Calculated properties

DFT-PBEsol predicts that tetragonal RuRhAl2 [P4/mmm] has an average DOS within approximately ±0.2 eV of the Fermi level of 0.405 states/eV per atom, a Fermi-surface average of vF of 5.619 10⁵ m/s, an orientationally averaged unscreened plasma frequency of 5.978 eV, an ωp (basal plane) of 6.098 eV, a Drude plasma energy ħω_p along the c axis of 5.728 eV and an orientation-averaged ρλ product of 10.69 10⁻¹⁶ Ω m².
DFT (LDA) predicts that BaZrGe2 [Pmn21] (+2% uniaxial strain along [010], other dimensions held) has an average DOS within approximately ±0.2 eV of the Fermi level of 0.608 states/eV per atom, an E_strain of 3.297 meV per atom and a tension-positive uniaxial stress of 2.344 GPa.
DFT (r2SCAN) predicts that HfTi3N4 [Pm-3m] has an average DOS within approximately ±0.2 eV of the Fermi level of 0.426 states/eV per atom, an arithmetic mean of the Voigt and Reuss shear moduli of 190.7 GPa, a Hill-averaged Young's modulus of 469.3 GPa, a C11 of 627.5 GPa, a C12 of 121.6 GPa and a C44 of 157.6 GPa.
vdW-DF-cx gives FeSi-type MnSi an average DOS within approximately ±0.2 eV of the Fermi level of 0.675 states/eV per atom, an electron spin polarization in an energy window around EF of -45.36 % and a highest spin moment of any atom of 0.994 Bohr magnetons. Measurements on it find an ordered moment of 0.4 μB (cubic B20, for Mn, helimagnetic ordered state).
DFT-PBEsol predicts that B2 RuSi has an average DOS within approximately ±0.2 eV of the Fermi level of 0.116 states/eV per atom, an arithmetic mean of the Voigt and Reuss shear moduli of 120.6 GPa, a Hill-averaged Young's modulus of 316.2 GPa, a C11 of 540.2 GPa, a C12 of 148.3 GPa and a C44 of 86.20 GPa.
DFT-PBEsol predicts that γ-Ni has an average DOS within approximately ±0.2 eV of the Fermi level of 1.581 states/eV per atom, a Fermi-surface average of vF of 2.976 10⁵ m/s, an electron spin polarization in an energy window around EF of -78.54 % and a highest spin moment of any atom of 0.616 Bohr magnetons. Measurements on Ni (Fm-3m) find an ordered moment of 0.62 μB (for Ni, neutron scattering).
rSCAN gives cubic PtCd2 [Fm-3m] (on the lattice of PtGa2) an average DOS within approximately ±0.2 eV of the Fermi level of 0.303 states/eV per atom and a Fermi-surface average of vF of 11.36 10⁵ m/s.
DFT-PBE gives orthorhombic SrRuPt [Imma] an average DOS within approximately ±0.2 eV of the Fermi level of 0.705 states/eV per atom.
DFT-PBEsol gives cubic Fe [Fm-3m] an average DOS within approximately ±0.2 eV of the Fermi level of 1.645 states/eV per atom, a Fermi-surface average of vF of 3.737 10⁵ m/s and an electron spin polarization in an energy window around EF of -8.36 %.
DFT (r2SCAN) gives rhombohedral Nb2Si3C5 [R3m] (at 6 GPa) an average DOS within approximately ±0.2 eV of the Fermi level of 0.197 states/eV per atom.
SCAN predicts that orthorhombic NbMo [Cmmm] (-3% biaxial strain in the (001) plane, other dimensions held) has an average DOS within approximately ±0.2 eV of the Fermi level of 0.539 states/eV per atom, a Fermi-surface average of vF of 8.681 10⁵ m/s, an E_strain of 50.04 meV per atom and a half-trace of the in-plane stress tensor (compression negative) of -17.18 GPa.
DFT-PBEsol gives tetragonal ZrWTe8 [P422] (-2% biaxial strain in the (110) plane) an average DOS within approximately ±0.2 eV of the Fermi level of 0.284 states/eV per atom, an E_strain of 6.646 meV per atom and a half-trace of the in-plane stress tensor (compression negative) of -1.842 GPa.
SCAN gives rhombohedral TiInO3 [R3c] an average DOS within approximately ±0.2 eV of the Fermi level of 0.577 states/eV per atom.
DFT-PBE gives Pd2AlSi2 [P-3m1] an average DOS within approximately ±0.2 eV of the Fermi level of 0.392 states/eV per atom.
revPBE predicts that bcc Ta has an average DOS within approximately ±0.2 eV of the Fermi level of 1.336 states/eV per atom and a Fermi-surface average of vF of 5.899 10⁵ m/s.
DFT-PBEsol gives B2 NiAl [Pm-3m] an average DOS within approximately ±0.2 eV of the Fermi level of 0.414 states/eV per atom, a Fermi-surface average of vF of 7.346 10⁵ m/s, an arithmetic mean of the Voigt and Reuss shear moduli of 78.01 GPa, a Hill-averaged Young's modulus of 203.6 GPa, a C11 of 223.4 GPa and a C12 of 149.6 GPa. Experimentally, it has a shear modulus of 71.5 GPa (B2, 298 K), a Young's modulus of 188 GPa (polycrystal, 298 K), a C11 of 204.6 GPa (single crystal) and a C12 of 143 GPa (B2, single crystal, 298 K).
DFT-PBEsol predicts that orthorhombic SrNbO3 [Imma] has an average DOS within approximately ±0.2 eV of the Fermi level of 0.262 states/eV per atom and a relative total energy (Pm-3m phase taken as zero) of -6.44 meV per atom.
DFT (r2SCAN) predicts that Ag3Sb [Pmm2] (+2% uniaxial strain along [001], other dimensions held) has an average DOS within approximately ±0.2 eV of the Fermi level of 0.281 states/eV per atom, a Fermi-surface average of vF of 9.306 10⁵ m/s, an E_strain of 2.352 meV per atom and a tension-positive uniaxial stress of 1.848 GPa.
DFT (r2SCAN) predicts that orthorhombic HfZrNb2N4 [Pmm2] (-1% biaxial strain in the (001) plane) has an average DOS within approximately ±0.2 eV of the Fermi level of 0.413 states/eV per atom, an E_strain of 4.646 meV per atom and a half-trace of the in-plane stress tensor (compression negative) of -6.575 GPa.
DFT (r2SCAN) predicts that orthorhombic TiW [Cmmm] (+2.4% uniaxial strain along [001]) has an average DOS within approximately ±0.2 eV of the Fermi level of 1.357 states/eV per atom and a Fermi-surface average of vF of 3.994 10⁵ m/s.
DFT (r2SCAN) predicts that NbMo3C2N2 [Pm] has an average DOS within approximately ±0.2 eV of the Fermi level of 0.250 states/eV per atom.
DFT-PBEsol predicts that orthorhombic TaWCN [Pmm2] (-2% biaxial strain in the (001) plane) has an average DOS within approximately ±0.2 eV of the Fermi level of 0.099 states/eV per atom, an E_strain of 24.14 meV per atom and a half-trace of the in-plane stress tensor (compression negative) of -18.67 GPa.
SCAN gives CsW2P2 [I4/mmm] (remark: doubtful) an average DOS within approximately ±0.2 eV of the Fermi level of 0.138 states/eV per atom.
DFT-PBEsol predicts that layered LiTiO2 [R-3m] (on the lattice of LiGaO2) has an average DOS within approximately ±0.2 eV of the Fermi level of 0.457 states/eV per atom and a Fermi-surface average of vF of 3.397 10⁵ m/s.
DFT-PBE gives tetragonal MoIrGe [P4/nmm] an average DOS within approximately ±0.2 eV of the Fermi level of 0.849 states/eV per atom.
DFT (r2SCAN) gives Zr2TiVSi4 [Pmm2] (at 12 GPa) an average DOS within approximately ±0.2 eV of the Fermi level of 0.447 states/eV per atom.
optB88-vdW predicts that cubic HfTiW4 [F-43m] (+1.5% shear strain between [001] and [110]) has an average DOS within approximately ±0.2 eV of the Fermi level of 0.450 states/eV per atom.
DFT-PBE predicts that TiMo6Al [Pm-3] (-3% uniaxial strain along [111]) has an average DOS within approximately ±0.2 eV of the Fermi level of 0.691 states/eV per atom, an E_strain of 9.096 meV per atom and a tension-positive uniaxial stress of -6.111 GPa.
rSCAN gives cubic SnGe [F-43m] (remark: doubtful) an average DOS within approximately ±0.2 eV of the Fermi level of 0.026 states/eV per atom.
DFT-PBEsol gives Heusler-type Mn3Si (remark: doubtful) an average DOS within approximately ±0.2 eV of the Fermi level of 0.925 states/eV per atom, a Fermi-surface average of vF of 1.829 10⁵ m/s, an electron spin polarization in an energy window around EF of 74.95 % and a highest spin moment of any atom of 2.202 Bohr magnetons. When Mn3Si (Fm-3m) is measured, the ordered moment is 2 μB (Heusler type, for Mn, Mn I site, approximate).
DFT-PBEsol predicts that RuCoSi4 [R-3m] (at 3 GPa) has an average DOS within approximately ±0.2 eV of the Fermi level of 0.352 states/eV per atom.
PW91 predicts that Hf2Zr2CN2 [R3m] (+1.5% biaxial strain in the (0001) plane) has an average DOS within approximately ±0.2 eV of the Fermi level of 0.439 states/eV per atom.